Calculations on PS$_2$ in No. 5 with LAK (remark: doubtful: it includes the strain energy of another functional's geometry) yield an E$_f$ of -0.17 eV/atom.

With PET-OMat-S (machine-learned potential), we obtain for SnHgCu$_2$S$_2$Se$_2$ in No. 1 a polycrystalline shear wave velocity of 1.903 km s⁻¹ and a Debye temperature from elastic wave velocities of 221.5 K.

With PBEsol, we obtain for GaAg$_3$Sr$_4$ in No. 25 a bulk modulus B of 31 GPa.

Calculations on Ta8Re in I4/mmm with PBEsol yield a near-Fermi-level density of states (DOS, window half-width ≈ 0.2 eV) of 1.034 states/eV per atom, a G$_{Hill}$ of 77.32 GPa, an E$_{VRH}$ of 208.1 GPa, a C11 of 328.5 GPa, a C12 of 168.8 GPa and a C13 of 174.1 GPa.

With rev-vdW-DF2, we obtain for SnHgS in No. 63 (under an applied pressure of 1 GPa) a near-Fermi-level density of states (DOS, window half-width ≈ 0.2 eV) of 0.108 states/eV per atom.

Calculations on lanthanum zirconate in No. 4 with SevenNet-0 (machine-learned potential) yield a cell volume per atom of 14.8 Å³/atom. Experiment gives La2Zr2O7 (Fd-3m) a volume of 14.35 Å³/atom (diffraction).

With MACE-MPA-0 (machine-learned potential), we obtain for AlIn$_4$Sb$_2$As$_3$ in No. 160 an E$_f$ of -0.19 eV/atom.

Calculations on C$_2$HCl$_5$ in No. 62 with HSE06+D3 yield a computed minimum direct band gap of 6.366 eV.